{"formula": "B1 Ga1 Ti3", "sg": "Pm-3m, no. 221", "xc": "HSE06 hybrid DFT", "volume [Å³ per atom]": 15.0}
{"formula": "H2 O2 S1 Se1 Y2", "sg": "Pm, no. 6", "xc": "DFT-LDA", "mean electron effective mass [electron masses]": 2.06}
{"formula": "ordered Sn0.625Si0.375", "sg": "Cm, no. 8", "xc": "r2SCAN+SOC", "formation energy [eV per atom]": 0.14}
{"formula": "Pb5SeTe4", "sg": "R3m", "xc": "r2SCAN meta-GGA", "density [g/cm³]": 6.102, "mean distance to the nearest neighbour [Å]": 2.995, "lattice constant a [Å]": 4.375, "lattice constant c [Å]": 80.06, "mean distance from the Pb site to its 4 nearest neighbours [Å]": 3.179}
{"formula": "Hf1 P1 S1", "sg": "P4/nmm, no. 129", "xc": "GGA-PBEsol", "bulk modulus [GPa]": 135}
{"formula": "Cd3 Hg2 Mg1 S6", "sg": "P3m1, no. 156", "case": "uniaxial [11-20] strain of -0.8%", "xc": "HSE06 hybrid DFT", "mean transverse strain [%]": 0.278}
{"formula": "Ca1 O6 Pt1 Rh1", "sg": "P312, no. 149", "xc": "SCAN+rVV10", "density of states within about 0.2 eV of the Fermi level [states/eV per atom]": 0.217, "spin polarisation near the Fermi level [%]": -88.31, "largest spin moment on one atom [μB]": 0.997}
{"formula": "Cd2 Hg1 S3 Se1 Zn1", "sg": "Pm, no. 6", "xc": "HSE06 hybrid DFT", "mean distance from Cd to its 4 nearest neighbours [Å]": 2.562, "mean distance from Zn to its 4 nearest neighbours [Å]": 2.426}
{"formula": "ScOBr", "sg": "P4/nmm", "xc": "r2SCAN meta-GGA", "static dielectric constant": 31.2}
{"formula": "L12 Fe3Pt", "xc": "TM", "net magnetic moment [μB per atom]": 2.15, "experiment": "saturation moment per atom = 2.2 μB (Cu3Au (L1_2) type, ordered, extrapolated to 0 K, magnetization)"}
{"formula": "Ba2MgIn3", "sg": "Cm", "case": "+1.5% biaxial strain in the (001) plane, other dimensions held", "xc": "SevenNet-l3i5 (machine-learned potential)", "remark": "without LO-TO splitting", "highest zone-center phonon frequency [cm⁻¹]": 180}
{"formula": "BaSc2As2", "sg": "I4/mmm", "xc": "HSE06 hybrid DFT", "volume [Å³ per atom]": 27.0}
{"formula": "Ir1 Mo1 Ta1 Ti1", "sg": "F-43m, no. 216", "xc": "TPSS", "density of states within about 0.2 eV of the Fermi level [states/eV per atom]": 0.297, "mean Fermi velocity [10⁵ m/s]": 4.786}
{"formula": "ZrSeTe", "sg": "P-3m1", "xc": "r2SCAN+D3(BJ)", "volume [Å³ per atom]": 28.0}
{"formula": "CO2", "sg": "Pnma", "case": "at 2 GPa", "xc": "PET-OMAD-S+D3(BJ) (machine-learned potential)", "remark": "without LO-TO splitting", "highest zone-center phonon frequency [cm⁻¹]": 2397, "experiment": "CO2 (alpha-CO2 (cubic), Pa-3): highest zone-centre phonon = 2344 cm⁻¹ (film, 65 K, infrared transmission spectroscopy)"}
{"formula": "Cu1 F2 O2 Sr2", "sg": "I4/mmm, no. 139", "xc": "optB86b-vdW+U", "density of states within about 0.2 eV of the Fermi level [states/eV per atom]": 0.101}